Measurements on MgCl2 (R-3m) at ambient pressure find a volume of 21.88 Å³/atom (diffraction). According to PBE+D3(BJ), α-magnesium chloride (pressurized to 4 GPa) has a mean atomic volume of 19.6 Å³ per atom. At the PET-MAD-S 1.6+D3(BJ) (machine-learned potential) level, orthorhombic InAlAsBi (Pmm2) shows a mean atomic volume of 29.6 Å³ per atom. According to rev-vdW-DF2, orthorhombic molybdenum rhenium sulfide Mo₃ReS₈ (Pmm2) ((010)-plane biaxial strain: -2%) has a mean atomic volume of 17.2 Å³ per atom. At the DFT-LDA level, MoNbS2Se2 (P3m1) shows a mean atomic volume of 18.7 Å³ per atom. According to MACE-MPA-0+D3(BJ) (machine-learned potential), trigonal hafnium tin selenide HfSnSe₄ (P3̄m1) ((0001)-plane biaxial strain: -0.8%) has a mean atomic volume of 24.9 Å³ per atom. At the rev-vdW-DF2 level, SnSiO4 (Cmmm) (+1.5% biaxial strain in the (001) plane) shows a mean atomic volume of 10.5 Å³ per atom. According to PET-OMat-S (machine-learned potential), trigonal TaSi₅C₆ (P3m1) has a mean atomic volume of 11.1 Å³ per atom. According to PET-OMat-S (machine-learned potential), orthorhombic InAlNSb (Pmm2) (remark: doubtful: it relaxed to a cell whose proportions differ from the given one's by over 8%) has a mean atomic volume of 21.6 Å³ per atom. According to DFT (PBE), cubic intermetallic FePtNiGa (F4̄3m) has a mean atomic volume of 13.5 Å³ per atom. Experimentally, unstrained GeO2 (P42/mnm) has a volume of 9.20 Å³/atom (diffraction). At the PBE+D3(BJ) level, α-cristobalite GeO2 (P41212) (+1.2% biaxial strain in the (001) plane) shows a mean atomic volume of 14.9 Å³ per atom. According to PBE+SOC, cubic intermetallic Cu₃In (Pm3̄m) has a mean atomic volume of 14.4 Å³ per atom. According to DFT (PBE), monoclinic zirconium tin platinum sulfide Zr₂SnPtS₈ (C2/m) (33% unlike-species pairs, C2/m ordering) has a mean atomic volume of 23.3 Å³ per atom. Experimentally, Cu3Sn (Cmcm) has a volume of 14.29 Å³/atom (293 K, diffraction). At the DFT (PBEsol) level, γ-Cu₃Sn shows a mean atomic volume of 13.9 Å³ per atom. At the PET-OMat-S (machine-learned potential) level, orthorhombic intermetallic Ag₃CuIn₄ (Pmm2) ((001)-plane biaxial strain: +1.5%) shows a mean atomic volume of 21.0 Å³ per atom. At the DFT (PBEsol) level, tetragonal copper indium telluride CuIn₂Te₄ (I4̄) ((100)-plane biaxial strain: +1%) shows a mean atomic volume of 31.0 Å³ per atom. According to DFT (PBEsol), V4GeSn3 (Cm) has a mean atomic volume of 18.9 Å³ per atom.